Computed values

Task: estimate the r2SCAN result for L12 Pt3Sn (Pm-3m).
Answer: formation energy from the elements -0.4 eV per atom
Experimentally, it has a formation enthalpy of -200.8 kJ/mol (298 K, direct calorimetry).

Task: estimate the PBEsol result for hexagonal YN (P63/mmc) (+4.5% shear strain between [1-100] and [11-20]).
Answer: strain energy 1.945 meV per atom and τ 0.828 GPa